{"formula": "trigonal Sc2CI2", "sg": "P-3m1", "xc": "SevenNet-l3i5+D3(BJ) (machine-learned potential)", "volume [Å³/atom]": 22.2}
{"formula": "orthorhombic Li3TaO4", "sg": "Pmma", "xc": "GGA-PBEsol", "volume [Å³/atom]": 10.1, "measured": "Li3TaO4 (C2/c): volume = 9.39 Å³/atom (diffraction)"}